Task: estimate the DFT-LDA result for BaCuZn₂ intermetallic (Cmcm) (+0.75% [100] uniaxial strain).
Answer: density of states within about 0.2 eV of the Fermi level 0.504 states/eV per atom

Task: estimate the SevenNet-l3i5 (machine-learned potential) result for manganese silicide (Mn₆Si) (R3̄m).
Answer: lowest optical phonon at the zone centre (negative if imaginary) 130.2 cm⁻¹

Q: What does DFT (r2SCAN) give for CrPdAu₆ intermetallic (C2/m)?
A: The net magnetic moment is 0.5 μB per atom.

Task: estimate the DFT (PBEsol) result for Ti3Ni (Pm-3n).
Answer: formation energy -0.2 eV per atom

Q: What does hybrid DFT (HSE06) give for Al₂As₃Ga₂P (P3m1) (-1% [0001] uniaxial strain)?
A: The mean electron effective mass is 0.16 electron masses.

Task: estimate the hybrid DFT (HSE06) result for TiNi₃Au₂ intermetallic (Cmmm).
Answer: volume 13 Å³ per atom

Q: What does PET-OMAD-S (machine-learned potential) give for Sc3BN4 (P-6m2)?
A: The volume is 12 Å³ per atom.

Q: What does MACE-MPA-0+D3(BJ) (machine-learned potential) give for C₄H₁₀NO₅Re (Pca2₁) (external pressure of 0.5 GPa)?
A: The volume is 10 Å³ per atom.
Experiment gives C4H10NO5Re (Pca21) at ambient pressure a volume of 9.40 Å³/atom (100 K, diffraction).